First-principles data

TaVNb2As2P2 in No. 25, (1+1) SL | PET-OMAD-S (machine-learned potential) | V/N 15.7 Å3/atom
CuGaO2 in No. 156 | LDA | density 5.991 g cm⁻³ | average distance from each atom to its closest neighbor 1.881 angstrom | length of lattice vector a 3.145 angstrom | length of lattice vector c 5.349 angstrom | mean nearest-neighbour (NN) distance of copper for a coordination number of 4 2.008 angstrom; vs experiment: CuGaO2 (R-3m): density = 6.034 g/cm³ (X-ray)
In4Sb3As in No. 8 | MACE-MPA-0+D3(BJ) (machine-learned potential) | ΔHf -0.07 eV per atom
PtSSe, two-dimensional crystal, double layer, interlayer rotation 180°, Se at the S top site | PBE+D3(BJ) | length of lattice vector a 3.619 angstrom | average distance from each atom to its closest neighbor 2.442 angstrom | height difference Δz between the highest and lowest atoms 8.695 angstrom | vertical separation of the two layer centers 6.122 angstrom
TiMoSeS in No. 156 | PET-OMAD-S (machine-learned potential) | bulk modulus 161 GPa
SnGe3Se2S2 in No. 6 | rev-vdW-DF2 | mean nearest-neighbour (NN) distance of sulfur for a coordination number of 3 2.536 angstrom
Ga2SeS, two-dimensional crystal, double layer, interlayer rotation 180°, Se at the Ga top site | optB88-vdW (remark: doubtful) | electron affinity (EA) 4.69 eV
Sn2CSi in No. 115 | PET-OMAD-S (machine-learned potential) | V/N 21.0 Å3/atom
InSe, two-dimensional crystal, double layer, interlayer rotation 180°, Se at the In top site | rev-vdW-DF2 | calculated lowest direct band-gap energy E_dir 0.990 eV
VSnS4 in No. 164 | RPBE | D(E) averaged from about 0.4 eV below to about 0.4 eV above EF 0.397 states/eV per atom | spin polarization near EF 80.05 % | maximum site-projected spin moment 1.059 Bohr magnetons
A7 Sb | r2SCAN | V/N 31.6 Å3/atom; vs experiment: volume = 30.14 Å³/atom (diffraction)
KNaLi2Cl2I2 in No. 160, (1+1) SL | r2SCAN+D3(BJ) | effective mass of electrons 0.43 m_0